Calculated properties

At the SevenNet-0 (machine-learned potential) level, Na2LiSbO4 (P-6m2) shows a stiffness matrix element C44 of 29.45 GPa and a ν_H of 0.392.
According to HSE06@PBE, ordered Cd0.5Zn0.5Te (R3m) has a calculated direct band gap of 1.544 eV.
According to DFT-PBEsol, KLiNb2O6 (R3) has an effective mass of electrons of 0.97 m_0.
According to DFT-PBEsol, ordered TiSi0.75Ge0.25 (P2/m) has an electronic DOS in a window of about ±0.2 eV centered on the Fermi energy of 0.545 states/eV per atom.
Experiment gives unstrained TiSi2 (Fddd) a volume of 14.14 Å³/atom (diffraction). According to DFT-PBEsol, C54 TiSi2 (+2% axial strain in the [010] direction) has a mean atomic volume of 14.1 Å3/atom.
When unstrained SrNb2O6 (P21/c) is measured, the band gap is 4.18 eV (powder, UV-vis diffuse reflectance absorption edge). At the DFT-r2SCAN level, SrNb2O6 (P4/mmm) (+1.5% biaxial strain in the (001) plane) shows a calculated direct band gap of 2.609 eV.
According to DFT-PBEsol, ordered Sn0.25Si0.75O2 (Immm) (remark: doubtful) has a frequency of the lowest Γ-point optical mode (negative values denote imaginary frequencies) of 121.4 1/cm.
At the DFT-PBEsol level, Ga5AlP6 (Cm) shows a reciprocal of the direction-averaged inverse hole effective mass of 0.229 m_0.
At the DFT-PBEsol level, La2VAlO6 (P4/mmm) shows a ρ_calc of 6.727 g cm⁻³, an average nearest-neighbour interatomic distance of 2.050 angstrom, an a of 3.811 angstrom, a lattice constant c of 7.676 angstrom and an average distance from the V site to its 6 nearest neighbors of 1.928 angstrom.
At the DFT-PBE level, LuSe (Fm-3m) (in the LuS lattice) shows an electronic DOS in a window of about ±0.2 eV centered on the Fermi energy of 0.405 states/eV per atom and a mean magnitude of the group velocity on the Fermi surface of 9.852 10⁵ m/s.
At the TASK level, HfTiZr2S8 (I-42m) (remark: doubtful) shows an effective mass of electrons of 0.58 m_0.
According to PBE+D2, In8Te3Se3S2 (P3m1) (remark: doubtful: it includes the strain energy of another functional's geometry) has an E_f of -0.21 eV/atom.
According to DFT-r2SCAN, Au2TiMoO6 (P4/mmm) has a mean atomic volume of 11.8 Å3/atom.
According to DFT-PBE, NbW3CrN5 (P3m1) ((0001) plane strained biaxially by -0.5%) has an a of 2.858 angstrom, a lattice constant c of 14.18 angstrom, a ρ_calc of 12.69 g cm⁻³, an average nearest-neighbour interatomic distance of 2.156 angstrom, a shortest center-to-vertex distance in the W coordination polyhedron of 2.150 angstrom and a d_max from W to its first coordination shell of 2.223 angstrom.
At the PET-MAD-S 1.6 (machine-learned potential) level, ordered Sc0.8Al0.2N (R-3m) (-1.2% axial strain in the [0001] direction) shows a strain energy E_s of 2.081 meV/atom and a uniaxial stress σ (positive in tension) of -5.237 GPa.
According to revTPSS, TaHfC2 (P-6) (in the TaNbC2 lattice) has an electronic DOS in a window of about ±0.4 eV centered on the Fermi energy of 0.512 states/eV per atom.
According to DFT-PBEsol, Ga3AlN2P2 (Cm) (-1.6% axial strain in the [010] direction) has a mean atomic volume of 15.1 Å3/atom.
According to DFT-PBE, Ba2N (R-3m) (at a pressure of 0.5 GPa) has a volumetric strain of -2.500 %.
At the PBE+U level, KMn4O8 (C2/m) shows an a of 10.35 angstrom, a b of 5.815 angstrom, a lattice constant c of 7.424 angstrom and an angle between the a and c axes of the conventional cell of 117.1 °.
According to DFT (LDA), CaVS3 (P4mm) (spin-restricted) (remark: doubtful: it includes the strain energy of another functional's geometry) has an energy relative to the ferromagnetically initialized configuration of 80.39 meV per V atom.
As measured, Ba2LaRuO6 (P-1) has a volume of 15.59 Å³/atom (diffraction). At the DFT-PBE level, Ba2LaRuO6 (R-3) shows a mean atomic volume of 16.0 Å3/atom.
At the HSE06+D3(BJ) level, PbHg5Se6 (P3m1) shows a calculated bandgap energy of 0.43 eV.
According to RPBE, ordered Sn0.75Si0.25O2 (Cmmm) (remark: doubtful: it includes the strain energy of another functional's geometry) has an E_f of -1.56 eV/atom.
At the PET-OMat-S (machine-learned potential) level, FePt2Pd (P4/mmm) (remark: not the ground state) shows a bulk modulus B_0 of 183 GPa.
At the DFT-PBEsol level, L10 TiGa ((001) plane strained biaxially by +0.8%) shows a mean atomic volume of 15.2 Å3/atom.
At the DFT (LDA) level, SnSe2 (Fd-3m) (on the lattice of SnS2) (remark: without LO-TO splitting) shows a highest-frequency Γ mode without LO–TO splitting of 242 1/cm.
In experiments on unstrained Pt3In2 (P63/mmc), the band gap is 0 eV (a metal, no gap). At the DFT-PBEsol level, Pt3In2 (P63/mmc) (-2.25% uniaxial strain along [0001]) shows a calculated bandgap energy of 0.00 eV.
At the DFT-HSE06 level, Sr2PbSnO6 (P4/mmm) (at a pressure of 5 GPa) shows a calculated bandgap energy of 1.58 eV.
At the DFT (LDA) level, YNbO4 (P-4m2) (at a pressure of 8 GPa) (remark: doubtful) shows an effective mass of electrons of 0.53 m_0.
According to SevenNet-l3i5 (machine-learned potential), Ta2Cu (P4/mmm) (remark: doubtful: it relaxed to a cell whose proportions differ from the given one's by over 8%) has a frequency of the lowest Γ-point optical mode (negative values denote imaginary frequencies) of 40.50 1/cm.
According to r²SCAN+rVV10, Ge2Si3C3Sn2 (R3m) has a mean atomic volume of 16.1 Å3/atom.
At the PET-OMat-S (machine-learned potential) level, Ti2HfCN2 (Immm) ((100) plane strained biaxially by -2.4%) shows a mean atomic volume of 10.3 Å3/atom.